alpha-MoO3 [Pnma], on the r2SCAN+rVV10 structure | G₀W₀@HSE06 | calculated E_gap: 4.0 eV [lab value: optical gap = 3.05 eV (approximate)]
SbAs (antimony arsenide) [R3m, No. 160] | B3LYP (remark: it relaxed far from the starting structure) | calculated E_gap: 2.6 eV [lab value: band gap = 0 eV (metallic, no gap)]
EuVO4 (europium(III) vanadate) [I4_1/amd, No. 141] | B3LYP | calculated E_gap: 3.2 eV
TlBiS2 [R-3m], on the r2SCAN+rVV10 structure | DD-RSH-CAM (remark: without spin–orbit coupling, which may invert its bands) | calculated E_gap: 0.7 eV [lab value: band gap = 0.4 eV]
zircon-type YAsO4 [I41/amd] | revPBE+D3 | calculated E_gap: 4.0 eV
Hg3AsS4Cl [P6_3mc, No. 186], on the r2SCAN structure | DD-r2SCANH with spin-orbit coupling | calculated E_gap: 2.6 eV [lab value: optical gap = 2.41 eV (taken as an indirect gap, at room temperature, from a Tauc plot of absorption, on a single crystal)]
TbInO3 (terbium indate) [P6_3cm, No. 185], on the r2SCAN structure | an optimally tuned hybrid (remark: 4f levels left out) | calculated E_gap: 4.2 eV
β-lithium metagallate, on the r2SCAN structure | LAK | calculated E_gap: 4.1 eV [lab value: band gap = 5.6 eV (powder, optical band gap)]
BaSnS2 [P21/c], on the r2SCAN+rVV10 structure | PBE0 | calculated E_gap: 3.0 eV [lab value: band gap = 2.4 eV (monoclinic)]
pyrochlore silver metaantimonate, on the r2SCAN structure | an optimally tuned hybrid with spin-orbit coupling | calculated E_gap: 3.7 eV [lab value: band gap = 2.3 eV (powder, spectroscopic ellipsometry)]
LiEuPSe4 [Ama2, No. 40] | B3LYP | calculated E_gap: 2.2 eV [lab value: optical gap = 2.0 eV (at an unstated temperature)]
beta-strontium carbodiimide | r²SCAN | calculated E_gap: 3.5 eV
Zn2MoO4(SeO3) [P2_1, No. 4], on the r2SCAN structure | G₀W₀@r2SCAN | calculated E_gap: 6.2 eV
monoclinic indium orthoniobate | HSE06+D3 | calculated E_gap: 5.0 eV
CsCuS6 [P-1, No. 2] | PBE (remark: it relaxed far from the starting structure) | calculated E_gap: 1.1 eV [lab value: band gap = 2.2 eV]
rock-salt SmTe [Fm-3m], 4f electrons in the valence, on the r2SCAN+U structure | HISS | calculated E_gap: 1.4 eV [lab value: band gap = 0.65 eV]